DFT results

Q: What does HSE06 hybrid DFT give for cubic NaSrP [#216]?
A: The computed band gap is 2.32 eV.

Task: estimate the HSE06 hybrid DFT result for In2GeS [I-42d].
Answer: computed band gap 0.58 eV

Task: estimate the DFT (PBEsol) result for ScSbNi2O6 [R3] (-0.5% biaxial strain in the (11-20) plane) (remark: not the ground state).
Answer: computed band gap 0.64 eV

Task: estimate the DFT (PBEsol) result for TiBiS2 [P-6m2] (on the lattice of TiBiSe2).
Answer: computed band gap 0.00 eV

Q: What does mBJ give for rhombohedral MgTe [#160]?
A: The computed band gap is 3.51 eV.
Measurements on MgTe (phase not stated) find a band gap of 3.49 eV.

Q: What does TASK give for orthorhombic ordered PbS0.75Se0.25 [#59]?
A: The computed band gap is 2.19 eV.

Q: What does HSE06 hybrid DFT give for tetragonal Cd3SnSe4 [#121]?
A: The computed band gap is 1.59 eV.

Task: estimate the HSE06 hybrid DFT result for tetragonal Ti4TaC4 [#87].
Answer: computed band gap 0.00 eV

Q: What does HISS+SOC give for trigonal SrAg2Te2 [#164]?
A: The computed band gap is 1.82 eV.

Task: estimate the TPSSh result for Ba2MgS2Br2 [I4/mmm].
Answer: computed band gap 3.21 eV

Task: estimate the HSE06 hybrid DFT result for orthorhombic Zr2VN3 [#38].
Answer: computed band gap 0.00 eV

Q: What does HSE06 hybrid DFT give for monoclinic AlPt2Si2 [#12]?
A: The computed band gap is 0.00 eV.

Task: estimate the BLYP result for wolframite-type MgMoO4 (at p = 2 GPa).
Answer: computed band gap 2.25 eV
As measured, MgMoO4 (C2/m) has an optical gap of 4.97 eV (the energy at which the edge's Urbach tails converge, from 100 to 500 K, by optical absorption, on a single crystal).

Q: What does HSEsol give for tetragonal MgS [#136]?
A: The computed band gap is 4.36 eV.

Task: estimate the r2SCAN meta-GGA result for triclinic ordered Ag2Te0.75Se0.25 [#1] (remark: doubtful: the gap is so narrow that the bands may be crossed or inverted).
Answer: computed band gap 0.04 eV

Task: estimate the evGW@r2SCAN result for triclinic ordered YAl0.5In0.5Br4 [#2] (same cell size and shape as Y2AlInI8).
Answer: computed band gap 5.02 eV